orthorhombic Al3Au2CuHfTi2 (Amm2) by SevenNet-0 (machine-learned potential) -> heat of formation -0.5 eV per atom
Ag2Li2SrP2 (R-3m) by DFT (r2SCAN) -> heat of formation -0.7 eV per atom
trigonal CdPb2SSe2 (P-3m1) by DFT (r2SCAN) (remark: doubtful) -> CBM effective mass 0.25 m_e
hexagonal AuI2K (P63/mmc) by DFT (PBEsol) (remark: without LO-TO splitting) -> highest phonon wavenumber at q = 0 (without LO–TO splitting) 212 cm⁻¹
orthorhombic AgCu3 (Cmmm) by DFT (PBEsol) -> density of electronic states g(E) within roughly 0.2 eV on either side of the Fermi level 0.300 states/eV per atom, average vF 9.837 10⁵ m/s, Drude ħω_p (rms average over x, y and z) 8.640 eV, direction-averaged ρλ 7.462 10⁻¹⁶ Ω m²
trigonal Al7Zn2 (P-31m) by PET-OMat-S (machine-learned potential) -> lowest ω_opt(Γ) (< 0 if imaginary) 88.08 cm⁻¹
In4Al2NSb3As2 (Pm) by r2SCAN+D4 (remark: doubtful: it includes the strain energy of another functional's geometry) -> heat of formation -0.2 eV per atom
tetragonal CrNNb (P4/nmm), ε_[001] = +1%, uniaxial by DFT (r2SCAN) -> density of electronic states g(E) within roughly 0.2 eV on either side of the Fermi level 0.360 states/eV per atom, elastic strain energy 1.557 meV per atom, longitudinal stress in uniaxial tension (+) or compression (−) 4.344 GPa
orthorhombic K2Li2SeTe (Pmc21) by optPBE-vdW -> average volume per atom 27 Å3/atom
rutile-type O2Ru, strained +1.8% in shear between [110] and [001] by HSE12s -> calculated band gap 0.0 eV; vs experiment: unstrained O2Ru (P42/mnm): band gap = 0 eV (a metal, no gap)
RbAgZrF6 (P312) by DFT (PBEsol) -> CBM effective mass 0.73 m_e
trigonal Sn2Te6Ti (P-3m1) by PBEsol+DMFT -> largest long-lived d-shell local moment in the paramagnetic state 0.156 μB, maximum equal-time d-shell moment 1.523 μB, mass enhancement factor 1.061
La2ZrScGe2 (Immm), at 8 GPa by PET-OMAD-S (machine-learned potential) -> average volume per atom 22 Å3/atom
orthorhombic BaNb2O6 (Pbam) by hybrid DFT (HSE06) -> calculated band gap 4.1 eV; vs experiment: BaNb2O6 (C2221): band gap = 3.77 eV (powder, diffuse reflectance)
Ca2BiBr (R-3m) by optB88-vdW -> CBM effective mass 0.17 m_e
trigonal Ba3O9SrTa2 (P-3m1) by OFR2 -> average volume per atom 15 Å3/atom; vs experiment: Ba3O9SrTa2 (P63/mmc): volume = 16.34 Å³/atom (diffraction)
tetragonal CsKNa2Se2 (P4mm) by PET-OMAD-S+D3(BJ) (machine-learned potential) -> G_VRH 10.63 GPa, VRH-averaged elastic modulus E 27.78 GPa, elastic constant C11 41.45 GPa, elastic constant C12 9.98 GPa, elastic constant C13 19.39 GPa, elastic constant C33 35.32 GPa
IrB2 (Pmmn) by DFT (PBEsol) (remark: without LO-TO splitting) -> highest phonon wavenumber at q = 0 (without LO–TO splitting) 746 cm⁻¹
trigonal Ga6SSe5 (P3m1), ε_[1-100] = +0.8%, uniaxial by HSE06+D3(BJ) -> lowest ω_opt(Γ) (< 0 if imaginary) 19.08 cm⁻¹
Ba2Hg3Ga (Pmm2) by hybrid DFT (HSE06) -> lowest ω_opt(Γ) (< 0 if imaginary) 44.25 cm⁻¹
Ge3SnO8 (C2/m) by DFT (r2SCAN) -> Debye temperature ΘD from the average sound velocity 692.4 K
rhombohedral B2W (R-3m) by WC -> density of electronic states g(E) within roughly 0.2 eV on either side of the Fermi level 0.298 states/eV per atom
Cd2GeSiAs4 (I-4), at 1.5 GPa by DFT (PBEsol) (remark: without LO-TO splitting) -> highest phonon wavenumber at q = 0 (without LO–TO splitting) 382 cm⁻¹
rhombohedral Li3SSe3Ta (R3m) by PET-MAD-S 1.6+D3(BJ) (machine-learned potential) -> lowest ω_opt(Γ) (< 0 if imaginary) 46.66 cm⁻¹